Computed values

Crystal & Symmetry & Case & Functional & Remark & Result & measured \\
\hline
tetragonal lead hafnium niobium oxide Pb₂HfNbO₆ & No. 107 & - & DFT (PBEsol) & - & volume 14 A^3/atom & - \\
rhombohedral Li₂Na₂AsBr & No. 160 & - & HSEsol & - & theoretical electronic band gap 0.6 eV & - \\
Li2TiWO6 & P4/m & - & DFT (PBEsol) & - & a 5.250 Å; unit-cell parameter c 3.813 Å; crystal density 5.397 g/cc; average nearest-neighbor distance ⟨dNN⟩ 1.984 Å & - \\
hexagonal intermetallic RhCuAl₆ & No. 187 & under 2.5 GPa & DFT (PBEsol) & - & mean density of states in a window of roughly ±0.2 eV centred on EF 0.343 states/eV per atom & - \\
monoclinic Ga₅InP₃As₃ & No. 8 & -0.75% (001) biaxial strain & PET-OMat-S (machine-learned potential) & - & E_strain 0.997 meV/atom; average in-plane stress (σxx + σyy)/2 (tensile > 0) -0.933 GPa & - \\
trigonal barium zirconium hafnium oxide Ba₃Zr₂HfO₉ & No. 164 & - & SevenNet-l3i5 (machine-learned potential) & - & shear modulus (VRH average) 91.45 GPa; Young's modulus (Voigt–Reuss–Hill average) 228.4 GPa; elastic stiffness constant C11 269.6 GPa; elastic stiffness constant C12 88.46 GPa; elastic stiffness constant C13 96.89 GPa; elastic stiffness constant C33 260.8 GPa & - \\
CuAu-I-type GaSb₀.₅As₀.₅ & - & +0.5% (001) biaxial strain & HSE06 hybrid DFT & - & theoretical electronic band gap 0.4 eV & unstrained GaSb0.5As0.5 (alloy, F-43m): band gap = 0.81 eV \\
tetragonal CoGe₃Ni₂Si₃ & No. 119 & - & DFT (PBEsol) & - & crystal density 6.384 g/cc; average nearest-neighbor distance ⟨dNN⟩ 2.367 Å; a 3.891 Å; unit-cell parameter c 16.45 Å; mean distance d_avg of the 4 nearest atoms from the Ge site 2.380 Å & - \\
trigonal ordered In₁.₅Al₀.₅NP & No. 156 & - & MACE-MPA-0 (machine-learned potential) & - & volume 19 A^3/atom & - \\
orthorhombic titanium tantalum carbide TiTaC₂ & No. 59 & - & PET-MAD-S 1.6 (machine-learned potential) & - & volume 11 A^3/atom & - \\
trigonal calcium aluminum silicide CaAl₂Si₂ & No. 164 & +2% (0001) biaxial strain & r2SCAN meta-GGA & - & frequency of the lowest Γ-point optical mode (negative values denote imaginary frequencies) 119.4 1/cm & - \\
rock-salt lithium chloride & - & under 4.5 GPa & DFT-LDA & - & volume 14 A^3/atom & LiCl (Fm-3m) at ambient pressure: volume = 17.00 Å³/atom (diffraction) \\
trigonal intermetallic NbMo₂ & No. 164 & +2.4% (0001) biaxial strain & r2SCAN meta-GGA & - & mean density of states in a window of roughly ±0.2 eV centred on EF 0.533 states/eV per atom; average in-plane stress (σxx + σyy)/2 (tensile > 0) 7.003 GPa & - \\
orthorhombic molybdenum rhenium sulfide Mo₃ReS₈ & No. 25 & -2% (010) biaxial strain & PBE+D3(BJ) & - & theoretical electronic band gap 0.0 eV & - \\
orthorhombic Nb₂CN & No. 74 & - & DFT-LDA & - & mean density of states in a window of roughly ±0.4 eV centred on EF 0.369 states/eV per atom & - \\
Tl2CsScF6 & I4/m & at 2 GPa & r2SCAN meta-GGA & - & volume 19 A^3/atom & - \\
monoclinic GaSb₃SeTe₅ & No. 6 & at the lattice parameters of InSb₃SeTe₅ & HSE06 hybrid DFT & doubtful: the gap is so narrow that the bands may be crossed or inverted & theoretical lowest direct bandgap 0.487 eV & - \\
orthorhombic indium copper oxide InCu₃O₂ & No. 67 & - & MACE-MPA-0 (machine-learned potential) & - & shear modulus (VRH average) 7.37 GPa; Young's modulus (Voigt–Reuss–Hill average) 21.35 GPa; ν_VRH 0.448; polycrystalline longitudinal sound velocity 3.637 km/s; polycrystalline transverse sound velocity 1.116 km/s; Debye temperature from elastic wave velocities 150.9 K & - \\
orthorhombic barium titanium platinum oxide Ba₄Ti₂PtO₁₀ & No. 64 & +3% [010] uniaxial strain & DFT (PBEsol) & - & a 5.702 Å; b 13.66 Å; unit-cell parameter c 12.90 Å; crystal density 6.611 g/cc; average nearest-neighbor distance ⟨dNN⟩ 2.116 Å; minimum distance from O to its nearest neighbors 1.787 Å & Ba4Ti2PtO10 (Cmce): a = 5.77, b = 13.33, c = 13.09 Å (on the paper's own axes) \\
tetragonal calcium copper iron oxide Ca₂CuFeO₄ & No. 123 & - & SevenNet-l3i5 (machine-learned potential) & - & frequency of the lowest Γ-point optical mode (negative values denote imaginary frequencies) -78.39 1/cm & - \\
monoclinic iron chromium selenide FeCr₂Se₄ & No. 12 & -3% (010) biaxial strain & MACE-MPA-0 (machine-learned potential) & - & E_strain 9.176 meV/atom; average in-plane stress (σxx + σyy)/2 (tensile > 0) -2.679 GPa & - \\
Hf3ZrN4 & Cmmm & at 6 GPa & DFT (PBE) & - & a 6.391 Å; b 9.038 Å; unit-cell parameter c 3.193 Å; crystal density 12.29 g/cc; average nearest-neighbor distance ⟨dNN⟩ 2.243 Å; minimum distance from N to its nearest neighbors 2.227 Å & - \\
orthorhombic ordered LiBr₀.₅Cl₀.₅ & No. 74 & - & DFT (PBEsol) & - & volume 18 A^3/atom & - \\
cubic intermetallic MgSc & No. 221 & at the lattice parameters of MgAg & DFT (PBEsol) & - & mean density of states in a window of roughly ±0.2 eV centred on EF 1.119 states/eV per atom; ⟨vF⟩ 3.071 10⁵ m/s; shear modulus (VRH average) 35.37 GPa; Young's modulus (Voigt–Reuss–Hill average) 95.96 GPa; elastic stiffness constant C11 125.7 GPa; elastic stiffness constant C12 104.5 GPa & - \\
orthorhombic ordered Hf₀.₅Zr₀.₅O₂ & No. 65 & - & rev-vdW-DF2 & - & volume 13 A^3/atom & - \\
Pt2In3Ga & P-4m2 & +2% uniaxial strain along [100] & MACE-MPA-0 (machine-learned potential) & - & volume 22 A^3/atom & - \\
tetragonal intermetallic Ru₄CoPtNi₂ & No. 123 & - & r2SCAN meta-GGA & doubtful & volume 13 A^3/atom & - \\
tetragonal intermetallic KNi₄Sn₂ & No. 140 & - & DFT (PBE) & - & volume 17 A^3/atom & - \\
hexagonal CuSc₂SiN₄ & No. 187 & - & PET-OMat-S (machine-learned potential) & - & elastic stiffness constant C11 176.7 GPa; elastic stiffness constant C12 189.5 GPa; elastic stiffness constant C13 135.1 GPa; elastic stiffness constant C33 237.3 GPa; elastic stiffness constant C44 51.23 GPa & - \\
orthorhombic AlIn₂SbAs₂ & No. 44 & - & revTPSS & - & E_f -0.2 eV atom⁻¹ & - \\
alpha-alane (aluminium hydride) & - & -1.5% (101̄0) biaxial strain & PET-OMAD-S (machine-learned potential) & - & E_strain 1.118 meV/atom; average in-plane stress (σxx + σyy)/2 (tensile > 0) -1.624 GPa & - \\
Heusler MnRh2Ge & Fm-3m & - & r2SCAN meta-GGA & - & frequency of the lowest Γ-point optical mode (negative values denote imaginary frequencies) 180.8 1/cm & - \\